First-principles data

According to r2SCAN, LaAu₂Ge₂ in #139 (non-spin-polarized) has an average volume per atom of 20.9 Å^3/atom.
According to HSE06, Sr₂Lu₆O₁₁ in #1 has a net magnetic moment μ of 0.00 μ_B/atom.
According to r2SCAN+rVV10, Cs₈Co₂Se₆I₃ in #1 has an average volume per atom of 40.3 Å^3/atom.
According to r2SCAN, ThGe2O6 in P63/mcm has a ΔH_f of -2.60 eV per atom.
According to HSE06, MgZnSe₂ in #122 has a calculated smallest valence-to-conduction band separation at the same k-point of 2.97 eV, a crystal density of 4.15 g/cm^3 and an energy relative to competing phases of 12 meV per atom.
At the HSEsol level, vacancy-ordered double perovskite Cs₂PtCl₆ in #225 shows a calculated electronic band gap of 3.51 eV. When Cs2PtCl6 (Fm-3m) is measured, the optical gap is 2.16 eV (powder).
At the HSE06 level, PbF₄ in #88 shows a calculated electronic band gap of 3.69 eV.
At the r2SCAN+rVV10 level, BaCaMgAs₂ in #36 shows a calculated smallest valence-to-conduction band separation at the same k-point of 1.20 eV.
According to HSE06, LiHf2AsS3 in P-1 has a calculated smallest valence-to-conduction band separation at the same k-point of 1.19 eV.
At the PBEsol, harmonic level, KNa₂Be₃Sb₃ in #189 (element: Na) shows a single-axis r.m.s. vibration amplitude of sodium at 298 K calculated with the PBEsol functional of 0.182 angstrom.
At the r2SCAN level, LaGa₂Si₂ in #166 shows a ΔH_f of -0.39 eV per atom.
According to r2SCAN+rVV10, SrSbAs in Cmcm has an average volume per atom of 28.4 Å^3/atom.